Computed values

ordered BaZn<sub>1.5</sub>Cd<sub>0.5</sub>O<sub>3</sub> [C2] by PBEsol+D3(BJ) -> atomic volume 14 Å³ per atom
alpha-SnS [Pnma] by r²SCAN -> atomic volume 26 Å³ per atom; vs expt.: volume 24.19 Å³/atom (diffraction)